trigonal TiSSe in P-3m1
functional: rev-vdW-DF2
remark: doubtful
density of states within about 0.4 eV of the Fermi energy: 0.339 states/eV per atom

hcp yttrium in P6_3/mmc, (11-20) face, 9.0 Å thick
functional: rev-vdW-DF2
work function φ: 3.19 eV
experiment: Y (P63/mmc): work function 3.1 eV (photoelectric measurement)

rhombohedral B2CSe in R3m, two-dimensional crystal, 1 monolayer
functional: r²SCAN+rVV10
remark: doubtful
electron affinity: 3.42 eV

Pd2BC2 in I4/mmm
functional: PBE
heat of formation: 0.76 eV/atom

ZrGeO4 in C2/m
functional: PBEsol
calculated smallest direct gap: 3.759 eV

monoclinic MnFe2CoNi2 in P2/m
functional: WC
density of states within about 0.2 eV of the Fermi energy: 0.723 states/eV per atom
spin polarization P close to the Fermi level: -48.46 %
highest spin magnetic moment among all atomic sites: 3.248 Bohr magnetons

cubic OsRhAl2 in Fm-3m, (110) face, 4.2 Å thick
functional: PBE
work function φ: 4.82 eV

rhombohedral ordered AlAs0.5Sb0.5 in R3m, (11-20) face, 6.3 Å thick
functional: PBEsol+D3(BJ)
electron affinity: 5.02 eV

rock-salt zirconium mononitride in Fm-3m, neutral interstitial C, in the zirconium-rich limit, using a cell of 32 atoms
functional: PET-OMat-S (machine-learned potential)
E_form: 4.15 eV

orthorhombic TiSi (titanium monosilicide) in Cmmm
functional: PBEsol
cell volume per atom: 14.2 Å^3/atom

trigonal K2NaCl3 in P-3m1, O-on-Cl substitution (next to 6 K), substitution level 1/12
functional: PBEsol
lattice constant a: 4.205 angstrom
c: 10.47 angstrom
average distance from the dopant site to its 6 nearest neighbors: 2.919 angstrom
change in cell volume per atom: -2.767 %

GeC (germanium carbide), two-dimensional crystal
functional: PBE
calculated bandgap energy: 2.09 eV

rhombohedral K4ZnP2 in R-3m, neutral Zn vacancy defect, cell size N_atoms = 28
functional: PBEsol
remark: doubtful
total spin magnetic moment of the cell: 0.250 Bohr magnetons
highest spin magnetic moment among all atomic sites: 0.041 Bohr magnetons

orthorhombic ZrPtSi2 in Pmn2_1, (100) face, 6.1 Å thick
functional: PBE
calculated bandgap energy: 0.00 eV

trigonal lithium hexafluorozirconate, (10-10) face, 4.3 Å thick
functional: LAK
remark: doubtful: it includes the strain energy of another functional's geometry
surface formation energy: 0.46 J/m2

monoclinic YScAlN3 in P2/m
functional: MACE-MPA-0 (machine-learned potential)
heat of formation: -1.49 eV/atom